{"compound": "hexagonal Li2CuAs", "space_group": "#194", "system": "lattice fixed to that of Li2CuP", "method": "rSCAN", "D(E) averaged from about 0.2 eV below to about 0.2 eV above EF [states/eV per atom]": 0.083}
{"compound": "Heusler LiPd2Ge", "space_group": "Fm-3m", "system": "-2% uniaxial strain along [001]", "method": "PET-MAD-S 1.6 (machine-learned potential)", "wavenumber of the lowest-lying optical phonon at the Brillouin zone centre (negative if imaginary) [cm⁻¹]": 112.0}
{"compound": "1T-SnS2", "system": "(0001)-plane biaxial strain: -1.6%", "method": "GW (G0W0 from PBE)", "theoretical energy band gap [eV]": 2.09, "experimental value": "SnS2 (P-3m1): band gap 2.22 eV (single crystal, n-type, grown by chlorine vapor transport)"}
{"compound": "AlB2-type VB2", "space_group": "P6/mmm", "method": "DFT (PBE)", "bulk modulus B [GPa]": 284, "experimental value": "bulk modulus 322 GPa"}
{"compound": "D022 NbAl3", "system": "uniaxial strain ε = -2% along [110]", "method": "PET-MAD-S 1.6 (machine-learned potential)", "wavenumber of the lowest-lying optical phonon at the Brillouin zone centre (negative if imaginary) [cm⁻¹]": 183.2}
{"compound": "wurtzite InN", "space_group": "#186", "system": "under 1.5 GPa pressure", "method": "DFT (PBE)", "theoretical energy band gap [eV]": 0.00, "experimental value": "InN (P63mc) at ambient pressure: band gap 0.7 eV (photoluminescence)"}
{"compound": "wurtzite ZnS", "space_group": "#186", "system": "(0001) in-plane biaxial strain of +3%, no out-of-plane cell relaxation", "method": "HSE06 hybrid DFT", "theoretical energy band gap [eV]": 3.27, "experimental value": "unstrained ZnS (2H, P63mc): band gap 3.91 eV (2 K, gap at Gamma)"}
{"compound": "trigonal TaGaN2", "space_group": "#156", "method": "r2SCAN+D3(BJ)-ATM", "basal-plane ρλ [10⁻¹⁶ Ω m²]": 16.59, "ρλ along the c-axis [10⁻¹⁶ Ω m²]": 9.746}
{"compound": "AuSn3", "space_group": "Pm-3m", "method": "PET-OMAD-S (machine-learned potential)", "remark": "without LO-TO splitting", "maximum zone-center phonon frequency (no LO-TO splitting) [cm⁻¹]": 111}
{"compound": "hexagonal VTaSi2", "space_group": "#187", "method": "DFT (PBE)", "mean Fermi velocity ⟨vF⟩ [10⁵ m/s]": 2.772}
{"compound": "AlB2-type TiB2", "system": "uniaxial strain ε = -1.2% along [1-100]", "method": "r2SCAN meta-GGA", "intrinsic resistivity at 300 K [μΩ cm]": 6.4, "experimental value": "unstrained TiB2 (P6/mmm): resistivity 6.6 μΩ cm (single crystal, 298 K, four-point ac impedance)"}
{"compound": "tetragonal BAlP2", "space_group": "#115", "method": "WC", "theoretical energy band gap [eV]": 0.52}
{"compound": "tetragonal In2BP2As", "space_group": "#119", "method": "LAK", "remark": "doubtful: it includes the strain energy of another functional's geometry", "formation energy [eV/atom]": 0.00}
{"compound": "TaAl2B6", "space_group": "R-3m", "method": "PET-OMAD-S (machine-learned potential)", "bulk modulus B [GPa]": 215}
{"compound": "A15 V3Sn", "method": "DFT (PBEsol)", "remark": "without LO-TO splitting", "maximum zone-center phonon frequency (no LO-TO splitting) [cm⁻¹]": 264}
{"compound": "CuAu-ordered Ga2AsSb", "space_group": "P-4m2", "method": "DFT (PBEsol)", "C44 [GPa]": 43.81, "Poisson's ratio (Voigt–Reuss–Hill average)": 0.252, "empirical-model Hv [GPa]": 5.264, "polycrystalline P-wave velocity [km s⁻¹]": 4.389, "shear sound speed (polycrystalline) [km s⁻¹]": 2.529, "elastic Debye temperature θD [K]": 283.6}
{"compound": "rhombohedral ScInN2", "space_group": "#160", "system": "under 10 GPa pressure", "method": "DFT-LDA", "electron band mass [mₑ]": 0.22}
{"compound": "hexagonal LiBaAs", "space_group": "#194", "method": "MS2", "volume per atom [Å³ per atom]": 26.9}
{"compound": "rock-salt ScN", "method": "DFT (PBEsol)", "volume per atom [Å³ per atom]": 11.1, "experimental value": "volume 11.39 Å³/atom (diffraction)"}
{"compound": "L12 YIn3", "method": "r2SCAN meta-GGA", "intrinsic resistivity at 300 K [μΩ cm]": 13.2, "experimental value": "resistivity 8 μΩ cm (single crystal, 295 K, four-wire resistance)"}
{"compound": "GaAl2P2As", "space_group": "I-4m2", "method": "SCAN", "wavenumber of the lowest-lying optical phonon at the Brillouin zone centre (negative if imaginary) [cm⁻¹]": 103.0}
{"compound": "tetragonal ZrTiN2", "space_group": "#123", "method": "DFT (PBE)", "volume per atom [Å³ per atom]": 11.0}
{"compound": "tetragonal TiAl3", "space_group": "#123", "method": "DFT-LDA", "volume per atom [Å³ per atom]": 15.5}
{"compound": "tetragonal TaMo2", "space_group": "#139", "method": "r2SCAN meta-GGA", "mean ρ0 × λ over crystal directions [10⁻¹⁶ Ω m²]": 9.302, "basal-plane ρλ [10⁻¹⁶ Ω m²]": 8.726, "ρλ along the c-axis [10⁻¹⁶ Ω m²]": 10.72, "Poisson's ratio (Voigt–Reuss–Hill average)": 0.302, "polycrystalline P-wave velocity [km s⁻¹]": 5.668, "shear sound speed (polycrystalline) [km s⁻¹]": 3.020}